compound & space group & theory & atomic volume [Å3/atom] & expt. \\
\hline
tetragonal AcTeS & I4/mmm, tetragonal & r²SCAN & 29.6 & - \\
triclinic magnesium palladium chloride MgPdCl$_{5}$ & P-1, triclinic & r2SCAN+rVV10 & 22.6 & - \\
tetragonal CuGaGeS$_{4}$ & I-4, tetragonal & r²SCAN & 20.5 & - \\
orthorhombic tungsten cobalt boride WCoB & Pnma, orthorhombic & r²SCAN & 10.1 & volume = 10.20 Å³/atom (diffraction) \\
PdPt3 & Pm-3m & r2SCAN+rVV10 & 15.0 & - \\
hexagonal thallium barium nitride TlBa$_{3}$N$_{3}$ & P6$_{3}$/m, hexagonal & r²SCAN & 24.4 & - \\
rhombohedral rubidium sodium silver phosphide RbNa$_{2}$Ag$_{3}$P$_{2}$ & R-3m, rhombohedral & optB86b-vdW & 23.4 & - \\
NaLi5Sb2 & R3m & r²SCAN & 19.4 & - \\